1. LaCo2B2 (I4/mmm, no. 139): HSE06 calculated band gap Eg 0.00 eV [expt.: band gap = 0 eV (metallic, no gap)]
2. BaGa2B2O7 (Cmcm, no. 63), (001)-plane biaxial strain: -4.5%: TASK calculated band gap Eg 6.17 eV
3. As4Se2S3 (C2/c, no. 15), uniaxial strain ∥ [100]: -3.6%, transverse dimensions constant: HSE06+D3(BJ) calculated band gap Eg 1.23 eV
4. C7H5P (Pc, no. 7), uniaxial strain ∥ [010]: +1%, transverse dimensions constant: HSE06+D3 (remark: doubtful: the cell may not be fully relaxed) calculated band gap Eg 3.79 eV